We ran LDA on the (100) surface of Y2ScInN4 [I-4m2] (9.6 Å film) and found that its EA is 2.93 eV.

We ran r2SCAN on a neutral Sc vacancy defect (site 1 of 3) in monoclinic scandium sesquioxide (supercell size: 30 atoms) and found that its net spin magnetisation per cell is 3 μB and its max. atomic spin moment m_s is 0.727 μB.

When Si at the Sb position in rhombohedral Au5 Sb1 [No. 155] (1 in every 4 substituted) is calculated with PBEsol, the lattice parameter a is 5.122 Å, the lattice parameter c is 14.08 Å, the average distance from the dopant site to its 12 nearest neighbors is 2.887 Å and the ΔV/V (per-atom volumes) is -1.029 %.

We ran PBEsol on the (100) tetragonal Hg1 Mg4 Te5 surface [No. 82] (film 15.3 angstroms in thickness) and found that its E_surf is 0.56 J/m^2.

When a (001)-oriented slab of nickel monogermanide (≈9 Å thick, Ge → Si substitution at the outermost Ge sites) is calculated with PBEsol, the electron work function is 4.45 eV.

We ran r2SCAN on TiSiO4 [Cmmm] and found that its cell volume per atom is 9.1 Å³/atom.

We ran PBE+D3(BJ) on a free-standing 2D crystal of monoclinic Hf1 S2 Se2 Ti1 [No. 6] (number of layers: 2) and found that its electron work function is 5.50 eV.

When the (100) orthorhombic Ge1 Mn2 Ru1 surface [No. 40] (film 4.1 angstroms in thickness) is calculated with PBEsol, the E_surf is 2.15 J/m^2.

When hcp cobalt metal is calculated with EAM (force field), the cell volume per atom is 11.1 Å³/atom. When it is measured, the volume is 11.08 Å³/atom (diffraction).

When neutral antisite Fe on the Pt sublattice in fct iron platinum (+1.6% biaxial strain in the (001) plane, 32-atom supercell) is calculated with PBE, the electronic density of states near the Fermi level (within about 0.4 eV) is 0.842 states/eV per atom, the spin polarization near the Fermi level is -53.47 %, the net spin magnetisation per cell is 56.25 μB and the max. atomic spin moment m_s is 2.993 μB.

When the (010) orthorhombic indium monobromide surface [No. 63] (film 6.0 angstroms in thickness) is calculated with r2SCAN, the EA is 2.46 eV.

When Zn at the Ga position in Heusler Co2MnGa [No. 225] (1 in every 8 substituted) is calculated with PBE, the net spin magnetisation per cell is 32.2 μB and the max. atomic spin moment m_s is 2.740 μB.

When orthorhombic In2 N5 Sc3 [No. 71] is calculated with HSEsol, the theoretical bandgap energy is 2.22 eV.

We ran r2SCAN on a neutral Na vacancy defect in monoclinic Li1 Na2 O6 Rh3 [No. 12] (supercell size: 36 atoms) and found that its mean outward relaxation of the nearest neighbours around the defect is 0.025 Å and its max. displacement of host atoms is 0.442 Å.

We ran PBE on N substituting for O in Ba2ZnMoO6 [Fm-3m] (1 in 24) and found that its max. atomic spin moment m_s is 0.268 μB.

When the (001) tetragonal Hf1 Nb2 O6 surface [No. 136] (film 9.0 angstroms in thickness) is calculated with PBEsol, the E_surf is 1.06 J/m^2.